Formula	Space group	Case	Functional	Remark	Volume [Å³ per atom]	experimental value
boron arsenide (BAs)	P-6m2	-	LDA	-	17.7	BAs (F-43m): volume 13.63 Å³/atom (diffraction)
monoclinic zirconia	-	biaxially strained by +1.5% in the (001) plane	GGA-PBEsol	-	11.8	unstrained ZrO2 (P21/c): volume 11.88 Å³/atom (diffraction)
Li2IrGa	F-43m	-	GGA-PBEsol	-	13.2	Li2IrGa (Fm-3m): volume 13.77 Å³/atom (diffraction)
In4Ga2NSb5	P3m1	-	PET-OMAD-S (machine-learned potential)	-	29.1	-
Pt3Hg3Ga2	Pmm2	-	PET-OMat-S (machine-learned potential)	doubtful: it relaxed to a cell whose proportions differ from the given one's by over 8%	20.8	-
InGa2N2Sb	Imm2	biaxially strained by -2% in the (001) plane	MACE-MPA-0 (machine-learned potential)	-	17.1	-
IrCoAl2	P4/mmm	-	GGA-PBE	-	12.7	-
Pd2NiPtGe4	Pm	-0.8% biaxial strain in the (001) plane	SevenNet-0 (machine-learned potential)	-	15.8	-
sodium indate (NaInO2)	R-3m	+2% strain applied along the [11-20] axis	GGA-PBEsol	-	12.6	-
Cd3Se2Te	Cmc21	-	r²SCAN	-	30.9	-
NiSbSe4	P2/m	+2.25% biaxial strain in the (001) plane	GGA-PBEsol	-	21.3	-
TaNbV2N4	Pm	+0.75% strain applied along the [100] axis	GGA-PBE	-	9.9	-